Calculated properties

1. zinc-blende GaSb (F-43m): PBEsol Hill shear modulus 30.54 GPa, Hill-averaged Young's modulus 76.49 GPa, C11 80.20 GPa, C12 37.06 GPa, C44 38.57 GPa, Poisson's ratio νH in the Hill approximation 0.252 [experiment: shear modulus = 35.4 GPa (zincblende, isotropic polycrystal average), Young's modulus = 85 GPa (polycrystal, 298 K), C11 = 88.39 GPa (298 K, ultrasonic wave velocities), C12 = 40.4 GPa (single crystal, 298 K, adiabatic), C44 = 43.2 GPa (cubic), Poisson's ratio = 0.3 (sphalerite)]
2. AgCuTi (P3m1): EAM (force field) Hill shear modulus 34.17 GPa, Hill-averaged Young's modulus 92.87 GPa, C11 170.1 GPa, C12 86.18 GPa, C13 71.92 GPa, C33 188.8 GPa
3. cubic F8 Pb3 Sr1 (Pm-3m, no. 221): PBEsol Hill shear modulus 26.23 GPa, Hill-averaged Young's modulus 70.59 GPa, frequency of the highest optical mode at Γ in the computed cell 335.1 cm-1, mixing enthalpy with respect to Fm-3m PbF2 and Fm-3m SrF2 -1.599 meV/atom, Poisson's ratio νH in the Hill approximation 0.345, longitudinal wave velocity of the polycrystalline aggregate 3.956 km s⁻¹
4. cubic Ca2Ge: PBEsol Hill shear modulus 24.86 GPa, Hill-averaged Young's modulus 61.07 GPa, C11 83.11 GPa, C12 14.66 GPa, C44 20.02 GPa
5. rhombohedral B6 Mo1 V2 (R-3m, no. 166): PET-OMAD-S (machine-learned potential) Hill shear modulus 187.2 GPa, Hill-averaged Young's modulus 453.7 GPa, frequency of the highest optical mode at Γ in the computed cell 934.8 cm-1, Poisson's ratio νH in the Hill approximation 0.212, longitudinal wave velocity of the polycrystalline aggregate 9.194 km s⁻¹, aggregate shear-wave velocity VS 5.561 km s⁻¹
6. cubic Li2 Pd1 Sb1 (F-43m, no. 216): PET-OMAD-S (machine-learned potential) Hill shear modulus 26.99 GPa, Hill-averaged Young's modulus 71.85 GPa, C11 81.18 GPa, C12 65.68 GPa, C44 57.91 GPa, Poisson's ratio νH in the Hill approximation 0.331
7. cubic Mg3 Pb1 Se4 (Pm-3m, no. 221): PET-OMat-S (machine-learned potential) Hill shear modulus 34.48 GPa, Hill-averaged Young's modulus 86.17 GPa, frequency of the highest optical mode at Γ in the computed cell 160.3 cm-1, mixing enthalpy with respect to Fm-3m PbSe and Fm-3m MgSe 112.0 meV/atom, Poisson's ratio νH in the Hill approximation 0.249, longitudinal wave velocity of the polycrystalline aggregate 4.454 km s⁻¹
8. antifluorite K2S: PBEsol Hill shear modulus 10.02 GPa, Hill-averaged Young's modulus 25.77 GPa, C11 36.00 GPa, C12 12.02 GPa, C44 8.89 GPa
9. trigonal C1 Mo1 Si1 W1 (P3m1, no. 156): MACE-MPA-0 (machine-learned potential) Hill shear modulus 86.04 GPa, Hill-averaged Young's modulus 229.8 GPa, C11 344.5 GPa, C12 159.2 GPa, C13 187.1 GPa, C33 335.6 GPa
10. tetragonal ordered NbFeSb0.5As0.5 (P-4m2, no. 115): PET-OMAD-S (machine-learned potential) Hill shear modulus 79.34 GPa, Hill-averaged Young's modulus 206.1 GPa, frequency of the highest optical mode at Γ in the computed cell 326.6 cm-1, mixing enthalpy with respect to F-43m NbFeSb and F-43m NbFeAs 25.84 meV/atom, Poisson's ratio νH in the Hill approximation 0.299, longitudinal wave velocity of the polycrystalline aggregate 5.697 km s⁻¹
11. rhombohedral ordered Ga0.75Al0.25P (R3m, no. 160): PET-OMAD-S (machine-learned potential) Hill shear modulus 44.26 GPa, Hill-averaged Young's modulus 112.0 GPa, C11 147.5 GPa, C12 49.82 GPa, C13 40.93 GPa, C33 157.2 GPa
12. LiF (Fm-3m), at 5 GPa: PET-OMAD-S (machine-learned potential) Hill shear modulus 60.90 GPa, Hill-averaged Young's modulus 148.1 GPa, C11 166.3 GPa, C12 47.34 GPa, C44 61.87 GPa, Poisson's ratio νH in the Hill approximation 0.216 [experiment: LiF (Fm-3m) at ambient pressure: shear modulus = 49 GPa, Young's modulus = 110 GPa, Poisson's ratio = 0.225; LiF (NaCl structure, Fm-3m) at ambient pressure: C12 = 47.7 GPa; LiF (cubic, Fm-3m) at ambient pressure: C44 = 62.8 GPa (single crystal, 298 K); LiF (rocksalt, Fm-3m) at ambient pressure: C11 = 112 GPa]